Simulation summary

| Formula | Space group | Case | Method | Remark | Highest optical phonon frequency at Γ [1/cm] | measured |
|---|---|---|---|---|---|---|
| Ge | C2/m | - | GFN1-xTB (tight binding) | without LO-TO splitting | 245 | Ge (diamond, Fd-3m): highest zone-centre phonon = 300.7 cm⁻¹ (single crystal, 298 K, Raman scattering) |
| Bi8AuAg | C222 | - | MACE-MPA-0 (machine-learned potential) | without LO-TO splitting | 99 | - |
| Sr2Ir2Al7Cd | P2/m | - | PET-MAD-S 1.6 (machine-learned potential) | without LO-TO splitting | 462 | - |
| SnGe3C10 | R3m | - | PET-MAD-S 1.6 (machine-learned potential) | without LO-TO splitting | 1260 | - |
| Ta2ZnTiLa2O2 | P-4m2 | - | SevenNet-l3i5 (machine-learned potential) | without LO-TO splitting | 421 | - |
| Al3Cd2 | P-3m1 | - | PET-OMAD-S (machine-learned potential) | without LO-TO splitting | 227 | - |
| TaAg2 | P6422 | - | PET-MAD-S 1.6 (machine-learned potential) | without LO-TO splitting | 177 | - |
| Zn2Ca2S3Se | P3m1 | - | PET-MAD-S 1.6 (machine-learned potential) | without LO-TO splitting | 364 | - |
| Be4NaAs3 | P4/mmm | - | BEEF-vdW | without LO-TO splitting | 553 | - |
| MgCa2S3 | P-3m1 | - | MACE-MPA-0 (machine-learned potential) | without LO-TO splitting | 331 | - |
| NiPd2CuFe4 | P4/mmm | - | EAM (force field) | without LO-TO splitting | 253 | - |
| GaNbZr | I4/mmm | - | PET-OMAD-S (machine-learned potential) | without LO-TO splitting | 240 | - |
| InGa3AsSb3 | Amm2 | - | PBEsol | without LO-TO splitting | 229 | - |
| MgSc2Fe | P4/mmm | +1% biaxial strain in the (001) plane | r2SCAN | without LO-TO splitting | 289 | - |
| Fe2LuYCGe2 | Cm | - | PET-OMat-S (machine-learned potential) | without LO-TO splitting | 890 | - |
| Si3Sb4 | P-43m | - | PBEsol | without LO-TO splitting | 353 | - |
| Pb2SeTe | P4/mmm | - | PET-OMat-S (machine-learned potential) | without LO-TO splitting | 72 | - |
| Ta4V2Ge5 | Ibam | - | PET-OMat-S (machine-learned potential) | without LO-TO splitting | 308 | - |
| CrV4Ti | F-43m | - | HSE06 | without LO-TO splitting | 384 | - |
| PdS | P63/mmc | +1% biaxial strain in the (0001) plane | MACE-MPA-0 (machine-learned potential) | without LO-TO splitting | 199 | unstrained PdS (tetragonal PdS, P42/m): highest zone-centre phonon = 400.1 cm⁻¹ (ceramic, 10 K, Raman scattering) |
| In6AgNi2Pd | Pm | - | SevenNet-0 (machine-learned potential) | without LO-TO splitting | 177 | - |
| Ni4CuPt3 | Pmm2 | - | MACE-MPA-0 (machine-learned potential) | without LO-TO splitting | 231 | - |
| Mg2LaNbO6 | C2/m | - | MACE-MPA-0 (machine-learned potential) | without LO-TO splitting | 743 | - |
| Tl3SeO4F | I4/mcm | - | SevenNet-l3i5 (machine-learned potential) | without LO-TO splitting | 782 | - |